Q: What does AM05 give for Ru [Im-3m] (remark: doubtful: the cell is unstable against strain in DFT)?
A: The C11 is 60.73 GPa, the C12 is 447.1 GPa and the C44 is 197.9 GPa.

Q: What does DFT (PBEsol) give for Li8SnO6 [R-3]?
A: The CBM effective mass is 0.61 m₀.

Task: estimate the DFT-LDA result for K2Na2OBr2 [I4/mmm] (remark: doubtful: it includes the strain energy of another functional's geometry).
Answer: E_f -1.6 eV atom⁻¹

Task: estimate the r2SCAN meta-GGA result for tetragonal Al3As2P [I-4m2] (+2.25% uniaxial strain along [100]).
Answer: E_strained − E_unstrained 4.176 meV atom⁻¹ and tension-positive uniaxial stress 2.681 GPa

Task: estimate the optB88-vdW result for rhombohedral Pb2SeTe [R-3m].
Answer: C33 65.66 GPa, C44 42.47 GPa, VRH Poisson's ratio 0.259, longitudinal wave velocity of the polycrystalline aggregate 3.191 km s⁻¹, isotropic aggregate V_S 1.819 km s⁻¹ and Debye temperature (elastic) 189.1 K

Q: What does MACE-MPA-0 (machine-learned potential) give for monoclinic C5Si6 [C2/m]?
A: The bulk modulus K is 141 GPa.

Task: estimate the DFT (PBE) result for K3GaSe3 [P21/c] (-1.5% biaxial strain in the (010) plane).
Answer: longest K–neighbour distance in the first coordination sphere 4.273 Å and strain perpendicular to the (010) plane 1.799 %

Task: estimate the r2SCAN+D3(BJ) result for Mg2SnGeO6 [R3] (remark: doubtful: it includes the strain energy of another functional's geometry).
Answer: E_f -2.4 eV atom⁻¹

Task: estimate the rigid-ion Morse (force field) result for tetragonal magnesium zinc oxide MgZnO2 [P4/mmm] (+1% uniaxial strain along [100]).
Answer: volume per atom 9 Å^3/atom

Task: estimate the DFT (PBE) result for cubic intermetallic TaHg3 [Pm-3m].
Answer: longitudinal wave velocity of the polycrystalline aggregate 3.204 km s⁻¹, isotropic aggregate V_S 1.579 km s⁻¹ and Debye temperature (elastic) 192.9 K

Task: estimate the DFT (PBEsol) result for Cu2Br3 [R-3c].
Answer: volume per atom 21 Å^3/atom

Q: What does r2SCAN meta-GGA give for orthorhombic strontium lanthanum copper oxide SrLaCuO4 [Cmmm] (-1.6% biaxial strain in the (001) plane)?
A: The density of states within about 0.4 eV of the Fermi energy is 0.246 states/eV per atom, the E_strained − E_unstrained is 5.411 meV atom⁻¹ and the half-trace of the in-plane stress tensor (compression negative) is -4.077 GPa.

Q: What does r2SCAN meta-GGA give for TaNb3Sb4 [Pmm2]?
A: The min. optical phonon freq. at Γ (imag. as negative) is 54.79 1/cm.

Q: What does DFT (PBE) give for orthorhombic magnesium cadmium oxide Mg3Cd2O5 [Immm]?
A: The volume per atom is 11 Å^3/atom.

Task: estimate the MACE-MPA-0 (machine-learned potential) result for tetragonal intermetallic Ba3Ca2Bi3 [P-4m2].
Answer: volume per atom 42 Å^3/atom

Task: estimate the PET-OMat-S (machine-learned potential) result for hexagonal C4CrNbTi6 [P-6m2].
Answer: E_f -0.5 eV atom⁻¹

Q: What does optB88-vdW give for orthorhombic silver gallium antimonide Ag6GaSb [Pmm2] (-2.25% uniaxial strain along [100])?
A: The density of states within about 0.2 eV of the Fermi energy is 0.295 states/eV per atom.

Task: estimate the DFT (PBE) result for wurtzite MgTe [P63mc] (-1.5% biaxial strain in the (10-10) plane) (remark: without LO-TO splitting).
Answer: top zone-centre optical mode 258 1/cm

Task: estimate the HSE06 hybrid DFT result for trigonal magnesium tin nitride MgSnN2 [P3m1] (at 10 GPa).
Answer: calculated bandgap energy 1.1 eV
Experiment gives MgSnN2 (alloy, Fm-3m) at ambient pressure a band gap of 2.3 eV.

Q: What does DFT (PBEsol) give for rhombohedral Se3TeZn4 [R3m]?
A: The min. optical phonon freq. at Γ (imag. as negative) is 37.02 1/cm.

Task: estimate the MACE-MPA-0 (machine-learned potential) result for cubic indium gallium antimonide InGa3Sb4 [P-43m] (-2.25% biaxial strain in the (111) plane, other dimensions held).
Answer: E_strained − E_unstrained 12.04 meV atom⁻¹ and half-trace of the in-plane stress tensor (compression negative) -2.863 GPa

Task: estimate the r2SCAN meta-GGA result for MnP-type PdSn (-2% biaxial strain in the (100) plane).
Answer: unit cell dimension a 6.314 Å, unit-cell edge length b 3.840 Å, length of lattice vector c 6.346 Å, ρ_calc 9.720 g/cm^3, mean NN distance 2.671 Å and shortest Pd–neighbor distance in the first coordination shell 2.671 Å
Experiment gives PdSn (oP8, Pnma) a = 6.13 Å (on the paper's own axes).

Q: What does DFT (PBE) give for trigonal intermetallic CoPtCu [P3m1] (+3% biaxial strain in the (0001) plane)?
A: The unit cell dimension a is 2.756 Å, the length of lattice vector c is 6.242 Å, the ρ_calc is 12.85 g/cm^3, the mean NN distance is 2.562 Å, the shortest Co–neighbor distance in the first coordination shell is 2.530 Å and the longest Co–neighbour distance in the first coordination sphere is 2.756 Å.

Task: estimate the DFT (PBE) result for paraelectric LiNbO3.
Answer: volume per atom 11 Å^3/atom
Measurements on it find a volume of 10.29 Å³/atom (diffraction).